Simulation summary

[r²SCAN+rVV10] SrSbAs (space group P2₁/m): volume = 30.4 Å^3/atom
[r²SCAN+U] FeAuF₆ (space group R-3): volume = 13.4 Å^3/atom
[r²SCAN+rVV10] SnTe₂Se (space group Cmcm): volume = 30.5 Å^3/atom
[DFT-r2SCAN] Fe₃Ni₂Pd₂ (space group Cmmm): volume = 12.8 Å^3/atom
[r²SCAN+rVV10] C₁₃H₂₈N₂O₁₃ (space group P1): volume = 7.8 Å^3/atom
[r²SCAN+rVV10] Tl2Cr2GeSe6 (space group C2/m): volume = 24.7 Å^3/atom
[DFT-r2SCAN] Sc5MgP6 (space group C2/m): volume = 18.9 Å^3/atom
[r²SCAN+rVV10] Na₂Y₂ZrSe₆ (space group C2/m): volume = 26.3 Å^3/atom
[DFT-r2SCAN] ScIrGe (space group P4/nmm): volume = 17.6 Å^3/atom
[DFT-r2SCAN] CaAu₉Bi₂ (space group P6₃/mmc): volume = 21.1 Å^3/atom
[r²SCAN+rVV10] C₇H₆O₂ (space group P2₁/c): volume = 9.2 Å^3/atom
[DFT-r2SCAN] antifluorite dicalcium germanide: volume = 30.7 Å^3/atom [experiment: Ca2Ge (P63mc): volume = 31.39 Å³/atom (diffraction)]
[DFT-r2SCAN] Zr2Be2Zn (space group Cmmm): volume = 15.5 Å^3/atom
[r²SCAN+rVV10] Sn₄SbAs₂ (space group I-42m): volume = 29.8 Å^3/atom
[r²SCAN+rVV10] CsPbYCl₆ (space group P312): volume = 36.6 Å^3/atom
[DFT-r2SCAN] Ni₃Rh₂Pt₆ (space group P-1): volume = 14.0 Å^3/atom